Computed values

We ran SevenNet-l3i5 (machine-learned potential) on CaZn2Sb2 (space group P-3m1, No. 164) (biaxially strained by +1% in the (0001) plane) and found that its V/N is 26.5 Å³ per atom. In the lab, unstrained CaZn2Sb2 (P-3m1) shows a volume of 25.50 Å³/atom (diffraction).